Calculated properties

According to r2SCAN, Ge3SeTe2 (P3m1) has a cell volume per atom of 26.5 A^3/atom. According to MS-PBEl, KTlSeS (Ima2) (+2.25% uniaxial strain along [010]) has a cell volume per atom of 30.5 A^3/atom. At the HSE12+SOC level, trigonal PtKCsC2 (P3m1) shows a cell volume per atom of 27.1 A^3/atom. At the PBEsol level, trigonal Nb2FeSr3O9 (P-3m1) shows a cell volume per atom of 12.7 A^3/atom. According to PBEsol, L11 CuPt (R-3m) has a cell volume per atom of 13.4 A^3/atom. At the SevenNet-0 (machine-learned potential) level, tetragonal Cd2Na2F4BrCl (I4mm) shows a cell volume per atom of 21.2 A^3/atom. According to MS0, orthorhombic ordered PbHf0.5Ti0.5O3 (Imm2) (P = 8 GPa) has a cell volume per atom of 13.4 A^3/atom. At the PBEsol level, cubic Co4CuTa (F-43m) shows a cell volume per atom of 11.5 A^3/atom. At the PBEsol level, Pb2HgS3 (Cmcm) shows a cell volume per atom of 24.1 A^3/atom. According to PBEsol, Li3MgLa2Pd4 (C222) has a cell volume per atom of 19.5 A^3/atom. According to PBEsol, trigonal TiSi2C3 (P3m1) (-2% uniaxial strain parallel to [0001]) has a cell volume per atom of 11.0 A^3/atom. According to rev-vdW-DF2, tetragonal PdRh2Ru (P4/mmm) has a cell volume per atom of 14.0 A^3/atom. At the r²SCAN+rVV10 level, trigonal dimagnesium titanate (P-3m1) shows a cell volume per atom of 11.2 A^3/atom. At the PET-MAD-S 1.6 (machine-learned potential) level, Hf2ZrTi3N6 (C2/m) (+0.8% uniaxial strain along [100]) shows a cell volume per atom of 10.7 A^3/atom. At the vdW-DF-cx level, cubic ReBa2AgO6 (Fm-3m) shows a cell volume per atom of 15.0 A^3/atom. According to HSEsol, SrH4O2Br2 (C2/m) has a cell volume per atom of 20.8 A^3/atom. At the PBE0 level, monoclinic Cu2SiS3 (+2.4% uniaxial strain parallel to [001]) shows a cell volume per atom of 18.0 A^3/atom. According to Stillinger-Weber (force field), trigonal Hg2Cd4STe5 (P3m1) has a cell volume per atom of 32.2 A^3/atom. At the SG4 level, orthorhombic TiNbC2 (Pmmn) shows a cell volume per atom of 10.4 A^3/atom. According to HSE06, cubic Cu3SbS4 (P-43m) (-2.4% uniaxial strain parallel to [111]) has a cell volume per atom of 19.4 A^3/atom. When unstrained Cu3SbS4 (I-42m) is measured, the volume is 19.49 Å³/atom (diffraction). At the PBEsol level, SrPtPdZn (R3m) shows a cell volume per atom of 21.3 A^3/atom. At the HSE06 level, monoclinic In3Ag3Te5Se (Cm) shows a cell volume per atom of 26.6 A^3/atom. According to HSE06, trigonal Cr2TaSiC4 (P3m1) (P = 4.5 GPa) has a cell volume per atom of 11.4 A^3/atom. At the rev-vdW-DF2 level, hexagonal ScSCl (P-6m2) shows a cell volume per atom of 26.5 A^3/atom. According to vdW-DF, orthorhombic ZnPbO2 (Pnma) (P = 8 GPa) has a cell volume per atom of 13.9 A^3/atom. At the SOGGA level, tetragonal Al4Cu3Ni (P4/mmm) shows a cell volume per atom of 12.5 A^3/atom. According to SevenNet-l3i5 (machine-learned potential), Sn2Ge4SiC (Fmm2) has a cell volume per atom of 22.8 A^3/atom. At the PBEsol level, tetragonal Rh3RuMo2Si2 (I4mm) (-0.8% uniaxial strain parallel to [110]) shows a cell volume per atom of 13.3 A^3/atom. According to r2SCAN, tetragonal Pd2LaMg2 (I4/mmm) has a cell volume per atom of 21.5 A^3/atom. At the HSE06 level, MnP-type NiSi (Pnma) (+1.5% biaxial strain in the (001) plane) shows a cell volume per atom of 12.0 A^3/atom. When unstrained NiSi (Pnma) is measured, the volume is 12.09 Å³/atom (diffraction). At the PBEsol level, tetragonal ordered NbNiSi0.25Ge0.75 (I4mm) (-0.75% uniaxial strain parallel to [110]) shows a cell volume per atom of 13.8 A^3/atom. According to PBEsol, V5In (Cmmm) has a cell volume per atom of 14.2 A^3/atom.